With GGA-PBE, we obtain for TiFe3B4 (Cmcm, #63) a total magnetic moment per atom of 0.15 μB per atom. Calculations on PtPdNi2Ge4 (Pm, #6) (-1% biaxial strain in the (001) plane) with TPSS (remark: doubtful: the average over energy may be far from the value at the Fermi level itself, and can even change the other way) yield a near-Fermi-level density of states (DOS, window half-width ≈ 0.2 eV) of 0.312 states/eV per atom. Calculations on LaYAl2O6 (P4/mmm) (+3% biaxial strain in the (001) plane) with MACE-MPA-0 (machine-learned potential) yield a strain energy per atom of 21.14 meV per atom and a direction-averaged in-plane stress σ_ip (positive for tension) of 10.12 GPa. Calculations on scandium chromite (P4mm, #99) (at 3 GPa) with GGA-PBEsol yield a largest atomic spin magnetic moment of 2.596 μB. Measurements on ScCrO3 (Pnma) at ambient pressure find an ordered moment of 2.7 μB (for Cr, 1.5 K, neutron powder diffraction). With WC, we obtain for Ba3ZrSn2O9 (P4/mmm, #123) an effective mass of electrons of 0.24 m_0. Calculations on cubic LaAlO3 (Pm-3m) with PBE+D3(BJ) yield an effective mass of electrons of 0.57 m_0. With GGA-PBE, we obtain for fluorite-type Al2Cu (Fm-3m) (remark: without LO-TO splitting) a highest phonon wavenumber at q = 0 (without LO–TO splitting) of 278 cm⁻¹. With HSE, we obtain for Cd2SSe (R3m, #160) a computed bandgap energy of 1.71 eV. Calculations on Pd2Se3S (P21, #4) (+2% biaxial strain in the (001) plane) with TPSS yield a computed bandgap energy of 0.00 eV. Calculations on Cu9In2Sn (P-3m1) with WC yield a computed bandgap energy of 0.00 eV. Calculations on Ca2SbH (P-6m2, #187) (at 6 GPa) with HSE06@PBE yield a computed bandgap energy of 2.10 eV. Calculations on Au3Sn2Cu2Al2 (P3m1, #156) with SevenNet-0 (machine-learned potential) yield a volume per atom of 18.8 Å³/atom. Calculations on Ti4HfCN4 (R3m, #160) (-2.25% biaxial strain in the (0001) plane) with PET-OMat-S (machine-learned potential) yield a strain energy per atom of 15.99 meV per atom and a direction-averaged in-plane stress σ_ip (positive for tension) of -11.43 GPa. Calculations on MnPtNi2 (C2/m, #12) with MACE-MPA-0 (machine-learned potential) yield a wavenumber of the lowest-lying optical phonon at the Brillouin zone centre (negative if imaginary) of 96.54 cm⁻¹. Calculations on TlAuSnF6 (P3m1, #156) with GGA-PBEsol (remark: doubtful) yield a harmonic average of the effective mass of holes over crystal directions of 5.438 m_0. With PET-OMAD-S (machine-learned potential), we obtain for Bi2CuSn (C2/m) (at 0.5 GPa) a volume per atom of 24.5 Å³/atom.